DFT results

crystal & space group & functional & ρab (phonon-limited, 300 K) [micro-ohm cm] & ρph(300 K) along c [micro-ohm cm] & mean free path of electrons at 300 K [nm] & measured \\
\hline
tungsten phosphide & No. 194 & GGA-PBEsol & 23.84 & 10.78 & 6.213 & WP (orthorhombic MnP-type (B31), Pnma): resistivity = 40 μΩ cm (single crystal, 295 K, four-probe resistivity) \\